Computed values

MgYAl4 [Immm], (100) surface, 4.5 Å film / HSE06 / calculated band gap 0.0 eV
Au4Ag3Sn2 [No. 12] / r²SCAN / calculated band gap 0.0 eV
TaCoCuAl (110) [No. 99], slab thickness = 6.0 Å / PBEsol / calculated band gap 0.0 eV
NbO2 [P-1], (100) surface, 8.3 Å film / PBEsol+DMFT / calculated band gap 0.0 eV; vs measured: bulk NbO2 (I41/a): band gap = 0.88 eV
YScGe2 (010) [No. 26], slab thickness = 5.6 Å / r²SCAN / calculated band gap 0.0 eV
Nb2MoNi [No. 123] / HISS / calculated band gap 0.0 eV
La4Pd2Ag5 (100) [No. 10], slab thickness = 22.1 Å / PBEsol / calculated band gap 0.0 eV
Rb2CuAuCl2Br4 (100) [No. 139], slab thickness = 14.8 Å / HISS / calculated band gap 1.4 eV
KGaH [No. 12] / r²SCAN / calculated band gap 0.0 eV
RhAl3 (0001) [No. 194], slab thickness = 11.6 Å / r2SCAN+rVV10 / calculated band gap 0.0 eV
Sb2Se2Te [No. 12] / HSE06+D3(BJ) / calculated band gap 0.7 eV
pseudobrookite Sc2TiO5 (010), slab thickness = 10.2 Å / HSE12s / calculated band gap 5.3 eV
TiCrP8 [No. 5] / AM05 / calculated band gap 0.0 eV
Ba2Au5Ga (100) [No. 107], slab thickness = 16.3 Å / HSE12 / calculated band gap 0.0 eV
L21 ScPd2In (110), slab thickness = 4.6 Å / rVV10 / calculated band gap 0.0 eV
Sr6Pt2Au (11-20) [No. 162], slab thickness = 11.1 Å / HSE06 / calculated band gap 0.0 eV
NaCd2InS4 [No. 121] / MS1 / calculated band gap 2.0 eV
ZrTiSn, (001) thin film, film thickness ~8 Å, plane indexed on the ordered lattice / r²SCAN / calculated band gap 0.0 eV
MgCuP (10-10) [No. 186], slab thickness = 6.8 Å / HSE06 / calculated band gap 0.7 eV
MgZn2Te3 (110) [No. 20], slab thickness = 17.7 Å / HSE06 / calculated band gap 2.6 eV
Sc4PdIn3, (110) thin film, thickness: approx. 9 Å, indexing: ordered cell, substitution: Ga for outermost In / HSE12s / calculated band gap 0.0 eV
RbO3 [No. 14] / TM / calculated band gap 0.0 eV
CuInSeS [No. 9] / TM (remark: doubtful: the gap is so narrow that the bands may be crossed or inverted) / calculated band gap 0.1 eV; vs measured: CuInSeS (alloy, I-42d): band gap = 1.2 eV
LuSeO3F [No. 11] / r²SCAN / calculated band gap 4.3 eV
BaAgCuSb2, (100) thin film, film thickness ~7 Å, plane indexed on the ordered lattice / HISS / calculated band gap 0.0 eV
Sb2S2Te [No. 166], nanosheet, 1 layer thick / LDA (VWN) / calculated band gap 1.0 eV
KLa2MnO5 [Immm] / r²SCAN / calculated band gap 0.0 eV
Cd5S2Se3 (100) [No. 44], slab thickness = 8.5 Å / PBEsol / calculated band gap 1.5 eV
TiRhAs, (110) thin film, thickness: approx. 8 Å, indexing: ordered cell, substitution: Sb for outermost As / HSE03 / calculated band gap 0.3 eV
BaPb3Se4 [No. 123] / vdW-DF2 / calculated band gap 0.9 eV
VRhSb [F-43m], (110) surface, 6.4 Å film / HSE06 / calculated band gap 0.0 eV
B2 VRu [Pm-3m], (110) surface, 10.5 Å film / HSE06 / calculated band gap 0.0 eV; vs measured: bulk VRu (CsCl type, Pm-3m): band gap = 0 eV (a metal, no gap)